Computed values

[r²SCAN+U] Ru₂O₂(SO₄) (space group P2₁/c): cell volume per atom = 10.9 Å³/atom
[r²SCAN+U] Mg₂CoO₄ (magnesium cobalt oxide) (space group Fd3̄m): cell volume per atom = 10.3 Å³/atom
[r2SCAN] Be₂InSi₂N₅ (space group P2₁): cell volume per atom = 9.7 Å³/atom
[r2SCAN] BaMo₂O₆ (barium molybdenum oxide) (space group P4/mmm): cell volume per atom = 13.4 Å³/atom
[r²SCAN+rVV10] BiTa2S7 (space group P21/m): cell volume per atom = 21.5 Å³/atom
[r2SCAN] HfMoRu intermetallic (space group P4mm): cell volume per atom = 16.5 Å³/atom
[r²SCAN+rVV10] As₂Te₃ (arsenic tritelluride) (space group P2₁/c): cell volume per atom = 30.9 Å³/atom [lab value: As2Te3 (C2/m): volume = 28.45 Å³/atom (diffraction)]
[PBEsol] SrC₂ (strontium carbide) (space group C2/m): cell volume per atom = 16.6 Å³/atom [lab value: SrC2 (I4/mmm): volume = 19.09 Å³/atom (diffraction)]
[r2SCAN] RbSmGaH₇ (rubidium samarium gallium hydride) (space group P2/c): cell volume per atom = 13.4 Å³/atom
[r²SCAN+rVV10] Au₂Ir₂Te₅ (gold iridium telluride) (space group C2/m): cell volume per atom = 23.9 Å³/atom
[r2SCAN] Ru₂Cu₄Si (ruthenium copper silicide) (space group Cm): cell volume per atom = 12.1 Å³/atom
[r²SCAN+rVV10] ZrSe₄ (zirconium selenide) (space group P2₁/m): cell volume per atom = 25.3 Å³/atom
[r²SCAN+U] Mo₃O₈ (molybdenum oxide) (space group P2/c): cell volume per atom = 18.1 Å³/atom
[r2SCAN] BaAgZnO₃ (barium silver zinc oxide) (space group P2₁/c): cell volume per atom = 16.3 Å³/atom
[r2SCAN] Ti₆CO₂ (space group P3̄1m): cell volume per atom = 12.4 Å³/atom
[r²SCAN+U+rVV10] AlWO₂Cl₄ (space group Cmcm): cell volume per atom = 25.4 Å³/atom